Calculated properties

When LaPt2Al3 intermetallic in P6/mmm is calculated with r2SCAN+SOC, the D(E) averaged from about 0.4 eV below to about 0.4 eV above E_F is 0.501 states/eV per atom.

In experiments on undoped MgSiAs2 (I-42d), the optical gap is 1.83 eV (at an unstated temperature). We ran HISS on the point defect Fe_Mg in chalcopyrite magnesium silicon arsenide (1 in 10) and found that its calculated widest DOS gap near the Fermi level E_F is 1.934 eV, its calculated HOMO-LUMO energy gap ΔE_HL is 1.934 eV, its net spin magnetic moment per cell is 4 μ_B and its largest on-site spin moment is 3.615 μ_B.

When a (001) slab of Pd3AgZn intermetallic in C2/m (7.0 Å film) is calculated with r2SCAN+SOC, the D(E) averaged from about 0.2 eV below to about 0.2 eV above E_F is 0.416 states/eV per atom.

We ran PET-OMat-S (machine-learned potential) on Zr5RhZn4 intermetallic in P4/mmm and found that its Hill shear modulus is 32.81 GPa, its E_VRH is 89.67 GPa, its C11 is 139.7 GPa, its C12 is 104.5 GPa, its C13 is 95.18 GPa and its C33 is 138.6 GPa.